Calculated properties

| compound | symmetry | measured | theory | volume per atom [Å³/atom] |
|---|---|---|---|---|
| Zn₂Pd₂MgSr | P3̄m1 | - | DFT-r2SCAN | 20.2 |
| CaWO4·2H2O | C2/c | - | r2SCAN+rVV10 | 11.6 |
| Te3Se | Cmmm | - | r2SCAN+rVV10 | 29.3 |
| Sc2Ag2C | R-3m | - | DFT-r2SCAN | 17.3 |
| CoMnSb | P4/nmm | - | DFT-r2SCAN | 16.8 |
| Ir₆VTi₃ | P2₁/m | - | DFT-r2SCAN | 14.5 |
| PtIr₄V₅ | P4/mmm | - | DFT-r2SCAN | 13.8 |
| Y6Cu5 | Immm | - | DFT-r2SCAN | 22.4 |
| MgSi | P2₁/m | - | DFT-r2SCAN | 18.9 |
| Au₂Sr₂Ba₅ | P3̄m1 | - | DFT-r2SCAN | 53.2 |
| Ta3PdN | Cmcm | - | DFT-r2SCAN | 14.6 |
| AlMg₄La₁₅ | P4/mmm | - | DFT-r2SCAN | 33.4 |
| Bi₃AcS₆ | P2₁/m | - | r2SCAN+rVV10 | 26.6 |
| Zr2Pt2Bi | P4/mbm | - | DFT-r2SCAN | 20.5 |
| CdNi₂Pr₂ | P4/mbm | volume = 21.60 Å³/atom (diffraction) | DFT-r2SCAN | 21.8 |
| CoZr₃Ge₂ | Pnma | - | DFT-r2SCAN | 18.4 |
| PtIrTiMg | F4̄3m | - | DFT-r2SCAN | 15.1 |
| YbCoO3 | Pnma | volume = 10.06 Å³/atom (diffraction) | r2SCAN+U | 10.1 |
| BiCd2PaO6 | R3 | - | DFT-r2SCAN | 15.0 |
| MnNaKI₄ | P2₁/m | - | r2SCAN+U+rVV10 | 38.6 |
| OsRuNa₂O₆ | P2₁/c | - | DFT-r2SCAN | 10.7 |
| Sn₃ScAg₂Te₆ | C2/m | - | r2SCAN+rVV10 | 28.5 |
| AgSb5 | Cmmm | - | r2SCAN+rVV10 | 27.3 |
| IrNi₃Zr₂Si₄ | P4̄m2 | - | DFT-r2SCAN | 14.0 |
| TiTe2 | R-3m | TiTe2 (P-3m1): volume = 26.76 Å³/atom (diffraction) | r2SCAN+rVV10 | 28.3 |
| NiBaF₅ | P2₁2₁2₁ | - | r2SCAN+U | 13.5 |
| Ni₂Cr | I4/mmm | - | DFT-r2SCAN | 11.2 |
| Ni₄U₃P₄ | Immm | - | DFT-r2SCAN | 15.8 |
| MnBaO₂I | Cmcm | - | r2SCAN+U+rVV10 | 23.6 |
| Rb₄FrBr₅ | Immm | - | r2SCAN+rVV10 | 42.2 |
| W5Mo4 | C2/m | - | DFT-r2SCAN | 15.8 |
| Sn₂Mg₂Ca | P4/nmm | - | DFT-r2SCAN | 26.8 |